WC gives rock-salt potassium bromide a cell volume per atom of 35.6 Å³/atom. In experiments on KBr (Fm-3m), the volume is 35.94 Å³/atom (diffraction).
DFT-PBE gives Hf4SnGeSi2O16 (P-4m2) (+0.75% biaxial strain in the (001) plane) a cell volume per atom of 11.9 Å³/atom.
DFT-r2SCAN predicts that W6MoN7 (P-6m2) has a DOS within ~0.4 eV of EF of 0.507 states/eV per atom.
DFT-r2SCAN predicts that an atomically thin sheet of ordered Hf0.5Ti0.5SSe (uniaxially strained by +1.6% along a shortest lattice vector) has an energy difference ΔE with respect to the unstrained lattice of 2.072 meV atom⁻¹ and an in-plane uniaxial stress (+ tensile, − compressive) of 1.185 N/m.
DFT-PBEsol gives Al2Si2Sr (No. 164) a DOS within ~0.2 eV of EF of 0.150 states/eV per atom.
DFT-PBEsol predicts that Cs4S5V2 (No. 8) (biaxially strained by -1.6% in the (010) plane) has a maximum first-shell bond length around vanadium of 2.172 Å and an out-of-plane strain normal to (010) of 1.020 %.
DFT-PBEsol predicts that NiSi (nickel monosilicide) (No. 59) (+1.2% [010] uniaxial strain) (remark: without LO-TO splitting) has a top zone-centre optical mode of 414 cm⁻¹. Experimentally, NiSi (Pnma) has a highest zone-centre phonon of 398 cm⁻¹ (film, Raman scattering at room temperature).
MACE-MPA-0 (machine-learned potential) gives CaGe4HfRu4 (No. 12) (shear strain of +2.4% between the [001] and [010] directions) an energy difference ΔE with respect to the unstrained lattice of 2.691 meV atom⁻¹ and a shear stress of 2.026 GPa.
PBE0@PBE predicts that otavite (cadmium carbonate) (No. 167) has a calculated VBM–CBM gap of 5.18 eV.
PET-OMat-S (machine-learned potential) gives Al3CdNi12 (No. 123) a lowest zone-center optical phonon frequency (negative if imaginary) of 78.82 cm⁻¹.
DFT-PBEsol predicts that Co9NbTa2 (No. 164) (at 7.5 GPa) has a DOS within ~0.4 eV of EF of 1.036 states/eV per atom.
DFT-PBE gives AgCuHgI4 (No. 16) (biaxially strained by +0.8% in the (100) plane) an energy difference ΔE with respect to the unstrained lattice of 0.192 meV atom⁻¹ and a mean in-plane normal stress in the tension-positive convention of 0.119 GPa.
PET-OMat-S+D3(BJ) (machine-learned potential) gives In2AlSbAs2 (P3m1) (+1.6% biaxial strain in the (0001) plane) a lowest zone-center optical phonon frequency (negative if imaginary) of 29.83 cm⁻¹.
PBE+D3(BJ) gives BiSbSeTe2 (No. 11) a shortest Te–X distance (X in the first shell) of 2.951 Å and a maximum first-shell bond length around tellurium of 3.081 Å.
GW (G0W0@PBEsol) predicts that w-boron nitride (+2.4% [1-100] uniaxial strain, lateral dimensions fixed) has a calculated minimum direct energy gap of 9.731 eV. In experiments on BN (hexagonal (h-BN), P63/mmc), the smallest direct gap is 6.45 eV (film, doped, 300 K, photocurrent excitation spectroscopy).
EAM (force field) gives Ni (nickel) (-0.75% [110] uniaxial strain) a cell volume per atom of 10.9 Å³/atom. As measured, unstrained Ni (Fm-3m) has a volume of 10.94 Å³/atom (293 K, diffraction).